First-principles data

Crystal & Space group & System & Theory & Volume [Å³ per atom] & experimental value \\
\hline
wurtzite AlAs & - & -0.75% [1-100] uniaxial strain & GGA-PBE & 23 & unstrained AlAs (F-43m): volume = 22.67 Å³/atom (diffraction) \\
LaFe3Si2 & P6/mmm & -1.2% biaxial strain in the (0001) plane & GGA-PBE & 15 & - \\
GaAl3N4 & Pm, no. 6 & biaxial ε∥ = -2%, (010) plane & r²SCAN & 10 & - \\
LiV2O4 & Fd-3m, no. 227 & relaxed from Imma & GGA-PBE & 10 & volume = 10.00 Å³/atom (295 K, diffraction) \\